DFT results

BaMg5Bi4 in P-3m1, No. 164 / r2SCAN+rVV10 / average volume per atom 30.6 A^3/atom
Sc3RhC4 in Immm, No. 71 / r²SCAN / E_form -0.61 eV/atom
Cu2HfO5 in P1, No. 1 / r²SCAN / E_form -1.74 eV/atom
zinc thioaluminate in P21, No. 4 / DD-r2SCANH with spin-orbit coupling / theoretical Eg 5.27 eV [expt.: ZnAl2S4 (Fd-3m): band gap 3.5 eV (single crystal, 300 K, optical absorption edge)]